First-principles data

formula, symmetry, theory, remark, result, measured
Mn₂Er₂Si₂C, C2/m, r2SCAN, 4f moments left out, magnetic moment 0.00 μB per atom, -
ZrSi₂O₆, C2/c, Boltzmann equation in r²SCAN, -, "ratio of coherence conductivity κc to total lattice thermal conductivity κL at room temperature (BTE with the r2SCAN functional) 3.67 %; max-to-min anisotropy ratio of the phonon thermal conductivity at room temperature from r²SCAN BTE calculations 1.61; lowest directional κL at room temperature (r2SCAN, phonon BTE) 7.51 W/m·K; mean fractional phonon linewidth at room temperature from r²SCAN Boltzmann transport calculations 1.19 %; average lattice thermal conductivity at room temperature (r2SCAN) 9.2 W/m·K", -
MnCuSr₂O₃S (203), P4/nmm, r2SCAN, -, surface energy 0.83 J/m², -
BeAg₂GeS₄, I4̄, r2SCAN, -, ρ 4.46 g/cc; energy above the convex hull of competing phases -6 meV per atom; atomization energy per atom 3.67 eV atom⁻¹, -
HgPt₅P, P4/mmm, PBEsol, -, formation energy -0.25 eV atom⁻¹, -
In₈Pd₆Li, Pm3̄m, r2SCAN, -, volume 18.4 Å³ per atom, -
VMgLiO₄ (100), Cmcm, LDA, -, surface energy 1.02 J/m², -
SnZn₂SiN₄, Pmn2₁, ensemble Monte Carlo (on r²SCAN's valleys corrected by HSE06), -, electron drift velocity reduction from E_peak to 2E_peak 26 %; peak electron drift velocity 2.85 10⁷ cm/s; field E at which electron vd reaches 90% of v_max 150 kV/cm; Monte Carlo electron mobility along the field 920 cm²/(V s); field E_peak of maximum electron drift velocity 220 kV/cm; average carrier energy for electrons under a 100 kV/cm applied field 0.103 eV, -
trigonal Y₂O₂S, -, HSE06, -, "lattice contribution to the a-axis thermal conductivity at room temperature (HSE06 + BTE) 16.72 W/m·K; bb component of the lattice thermal conductivity tensor at room temperature (BTE with HSE06 force constants) 16.72 W/m·K; κL,c (300 K, BTE, HSE06) 11.63 W/m·K; phonon mean free path at 50% cumulative lattice thermal conductivity at room temperature (BTE, HSE06) 53.1 nm; directionally averaged lattice thermal conductivity κL of the isotopically pure crystal at room temperature from the HSE06 phonon BTE 15.08 W/m·K; Γ_4ph/Γ_total of heat-carrying modes (300 K, BTE, HSE06) 3.6 %", -
hexagonal La₂O₃, -, r²SCANh, -, volume 16.4 Å³ per atom, La2O3 (Ia-3): volume 18.62 Å³/atom (diffraction)
CdKGeAs₂, P1̄, r²SCAN+rVV10, -, magnetic moment 0.00 μB per atom, -
RhNiTeO₆, P4₂nm, HSE06, -, calculated band-gap energy 1.47 eV, -
CuSmLaBaO₅, Cmmm, HSE06, 4f levels left out, calculated direct gap Eg^dir 3.80 eV, -
Ir₂Tl₂O₇, Fd3̄m, r2SCAN, -, magnetic moment 0.18 μB per atom, -
Ni₂Li₂C, P4/mmm, r2SCAN, -, volume 11.0 Å³ per atom, -
CuLa₂CsSe₄, Cmcm, HSE06, -, calculated direct gap Eg^dir 1.91 eV, -
Mg2CdS3, Cmc21, r²SCAN+rVV10, -, formation energy -1.36 eV atom⁻¹, -
NaGaW2O8, P2/c, HSE06, -, volume 11.6 Å³ per atom, -
zinc-blende GeSi, F4̄3m, r²SCAN+rVV10, -, "lattice contribution to the thermal conductivity along a at room temperature (Boltzmann transport, r2SCAN functional) 136.73 W/m·K; lattice thermal conductivity along the b axis at room temperature (BTE, r2SCAN) 136.73 W/m·K; lattice thermal conductivity along the c axis at room temperature (BTE, r2SCAN) 136.73 W/m·K; phonon mean-free-path at a normalised accumulated thermal conductivity of 0.5 at room temperature (Peierls–Boltzmann equation, r²SCAN) 845.5 nm; direction-averaged phonon thermal conductivity of the isotopically pure crystal at room temperature from the Boltzmann transport equation with r2SCAN 203.96 W/m·K; τ_4ph⁻¹/τ_tot⁻¹ for heat-carrying modes (r2SCAN-BTE, T = 300 K) 12.0 %", -
Heusler Co2MnSi, Fm-3m, r2SCAN, -, volume 10.9 Å³ per atom, volume 11.09 Å³/atom (diffraction)
SrBa₅O₆, C2/m, r2SCAN, -, volume 20.6 Å³ per atom, -
Y₄SbTe₃, Pm3̄m, "Meep, on r²SCAN", -, extinction ratio of the wire grid at 365 nm 14.8 dB; pass-axis transmittance of the wire grid at 365 nm 72 %, -
Co₃Fe₂, I4/mmm, "r²SCAN, for the best-conducting or the mean polarisation", above a zero of ε1 at 2.11 eV that is too damped to count, lowest plasmon energy for the most conductive or the average polarisation 8.82 eV, -
Sc5Si3, P63/mcm, r2SCAN, -, magnetic moment 0.00 μB per atom, -